Calculated properties

1. LaCuO2 (Pmma): vdW-DF2 (remark: without LO-TO splitting) top optical phonon 559 cm⁻¹ [lab value: LaCuO2 (3-layer polytype, R-3m): highest zone-centre phonon = 652 cm⁻¹ (powder, Raman)]
2. C54 TiSi2 (Fddd), -2.4% strain applied along the [100] axis: HSEsol lowest optical phonon at the zone centre (negative if imaginary) 200.9 cm⁻¹